With Stillinger-Weber (force field), we obtain for trigonal ordered HgSe$_{0.125}$Te$_{0.875}$ [No. 156] an arithmetic mean of the Voigt and Reuss shear moduli of 14.83 GPa, an aggregate Young's modulus Y (VRH) of 39.92 GPa, an elastic modulus C$_{11}$ of 64.32 GPa, an elastic modulus C$_{12}$ of 34.52 GPa, an elastic modulus C$_{13}$ of 31.23 GPa and an elastic modulus C$_{33}$ of 67.29 GPa. With optB88-vdW, we obtain for BiGaTe3 [Cmc21] a mean atomic volume of 36.7 Å3/atom. With r²SCAN, we obtain for Cd2HgZnS3Se [Pm] a mean atomic volume of 24.8 Å3/atom. Calculations on rhombohedral Al4 Co1 [No. 166] with HISS (remark: doubtful: the run may have ended in a false, metastable or unconverged electronic or spin state; without LO-TO splitting) yield a highest optical phonon frequency at Γ of 318 1/cm. With HSE, we obtain for In5Al3N8 [Cm] a theoretical bandgap energy of 1.56 eV. With PET-OMat-S (machine-learned potential), we obtain for orthorhombic C5 Si4 Ti1 [No. 44] (remark: without LO-TO splitting) a highest optical phonon frequency at Γ of 831 1/cm. Calculations on monoclinic VF$_5$ (vanadium pentafluoride) [No. 9] (pressurized to 0.5 GPa) with HSE06+D3(BJ) (remark: without LO-TO splitting) yield a highest optical phonon frequency at Γ of 874 1/cm. Calculations on rock-salt NaBr [Fm-3m] with GGA-PBEsol (remark: without LO-TO splitting) yield a highest optical phonon frequency at Γ of 137 1/cm. When NaBr (Fm-3m) is measured, the highest zone-centre phonon is 135 cm⁻¹ (film, far-infrared transmission).